DFT results

rVV10 predicts that MoTe2 (space group P6_3mc) (remark: without LO-TO splitting) has a highest optical phonon frequency at Γ of 273 cm⁻¹. In the lab, MoTe2 (P63/mmc) shows a highest zone-centre phonon of 290 cm⁻¹ (micro-Raman). PBEsol predicts that Na2LiSbSeS3 (space group Cm) (remark: without LO-TO splitting) has a highest optical phonon frequency at Γ of 377 cm⁻¹.